First-principles data

Crystal  Space group  Case  Theory  Remark  Result  observed
TaWS4  P-6m2  +1% biaxial strain in the (0001) plane  LDA  -  density of states within about 0.2 eV of the Fermi level 0.397 states/eV per atom  -
Ni  P6_3/mmc, No. 194  -  r2SCAN  -  density of states within about 0.2 eV of the Fermi level 1.204 states/eV per atom; mean Fermi velocity 2.722 10⁵ m/s; spin polarisation near the Fermi level -75.56 %; largest spin moment on one atom 0.743 μB  Ni (Fm-3m): ordered moment = 0.6 μB (for Ni, reduced to saturation at 0 K)
Ta2AsP  P-6m2, No. 187  -  r2SCAN  -  density of states within about 0.2 eV of the Fermi level 0.142 states/eV per atom  -
AlNi2W  Fm-3m, No. 225  -  PW91  -  density of states within about 0.2 eV of the Fermi level 0.667 states/eV per atom; mean Fermi velocity 3.840 10⁵ m/s  -
zeta-Nb4C3  -  -1% uniaxial strain along [11-20]  PBEsol  doubtful: the cells may differ in a second way, such as a distortion that only some of them made, so their differences needn't come from the stated change  density of states within about 0.2 eV of the Fermi level 0.342 states/eV per atom; energy relative to the unstrained cell 0.159 meV/atom; uniaxial stress, positive in tension -3.405 GPa  -
SnPbBa2O6  P4/mmm, No. 123  -2.25% biaxial strain in the (001) plane, other dimensions held  PBEsol  -  density of states within about 0.2 eV of the Fermi level 0.019 states/eV per atom; energy relative to the unstrained cell 17.14 meV/atom; mean in-plane stress, positive in tension -8.384 GPa  -
Si5C4Ge  Imm2, No. 44  -  TPSS  -  density of states within about 0.2 eV of the Fermi level 0.079 states/eV per atom  -
hcp La  -  +1% biaxial strain in the (0001) plane  LDA  -  density of states within about 0.2 eV of the Fermi level 1.747 states/eV per atom; mean Fermi velocity 3.782 10⁵ m/s; mean in-plane stress, positive in tension 0.329 GPa  -
TaTiO4  Cmmm, No. 65  -  r2SCAN  -  density of states within about 0.2 eV of the Fermi level 0.458 states/eV per atom; spin polarisation near the Fermi level 75.44 %; largest spin moment on one atom 0.448 μB  -
ZnGePSb  Pmm2, No. 25  -  revPBE  -  density of states within about 0.2 eV of the Fermi level 0.173 states/eV per atom; mean Fermi velocity 3.666 10⁵ m/s  -
WVTe4  -  free-standing 2D crystal  PBEsol  -  density of states within about 0.2 eV of the Fermi level 0.587 states/eV per atom; spin polarisation near the Fermi level -20.92 %; largest spin moment on one atom 0.439 μB  -
L10 FeNi  P4/mmm, No. 123  +2.4% biaxial strain in the (001) plane, other dimensions held  LDA  -  density of states within about 0.2 eV of the Fermi level 0.730 states/eV per atom; mean Fermi velocity 4.044 10⁵ m/s; spin polarisation near the Fermi level -40.14 %; largest spin moment on one atom 2.534 μB  unstrained Fe0.5Ni0.5 (alloy, Fm-3m): ordered moment = 2.54 μB (single crystal, for Fe, 300 K, disordered, neutron scattering)
Nb4HfC5  R-3m, No. 166  +2.4% biaxial strain in the (0001) plane  r2SCAN+rVV10  doubtful  density of states within about 0.2 eV of the Fermi level 0.219 states/eV per atom  -
ZnGeS2  R-3m, No. 166  -  PBEsol  -  density of states within about 0.2 eV of the Fermi level 0.090 states/eV per atom  -
Al4Pt3  C2/m, No. 12  -  WC  -  density of states within about 0.2 eV of the Fermi level 0.387 states/eV per atom  -
InAlAs2  Amm2  on the lattice of InAlSb2  PW91  doubtful: it relaxed to a cell whose proportions differ from the given one's by over 8%  density of states within about 0.2 eV of the Fermi level 0.513 states/eV per atom; mean Fermi velocity 5.290 10⁵ m/s  -